Simulation summary

Within B3LYP, Pb2(VO)3(SeO3)5 in Pnma (on the r2SCAN+U structure) is found to have a calculated band gap E_g of 4.03 eV. Experimentally, Pb2(VO)3(SeO3)5 (orthorhombic) has a band gap of 3.14 eV.

Within PBEsol, B2 ScCu is found to have a lattice constant a of 3.211 Å. In experiments on it, a = 3.257 Å (experimental lattice constant quoted from earlier work).

Within PBE0, gahnite (ZnAl2O4) is found to have a calculated min. direct gap of 6.72 eV.

Within PBEsol, hexagonal Laves phase ScOs2 is found to have a lattice constant a of 5.167 Å and a c-axis lattice parameter of 8.445 Å. As measured, ScOs2 (P63/mmc) has a = 5.188, c = 8.505 Å (MgZn2 type (C14)).

orthorhombic SiS2 was studied in HSE06, where its enthalpy of formation equals -0.76 eV/atom. Experiment gives SiS2 (Ibam) a formation enthalpy of -250.6 kJ/mol (298 K).

RbSc(SeO3)2 in P63mc was studied in r2SCAN+D4, where its enthalpy of formation equals -1.92 eV/atom.

RbAuI3 in C2/m was studied in r2SCAN0, where its calculated min. direct gap equals 2.47 eV.

GdRu2 in P63/mmc was studied in PBEsol, where its spin contribution to the Gd magnetic moment equals 6.97 μ_B and its spin contribution to the Ru magnetic moment equals 0.14 μ_B.